First-principles data

As measured, In2Ge2O7 (C2/m) has a volume of 12.73 Å³/atom (300 K, diffraction). According to PET-OMAD-S (machine-learned potential), cubic In$_{2}$Ge$_{2}$O$_{7}$ (Fd$\bar{3}$m) has an atomic volume of 11 Å³/atom.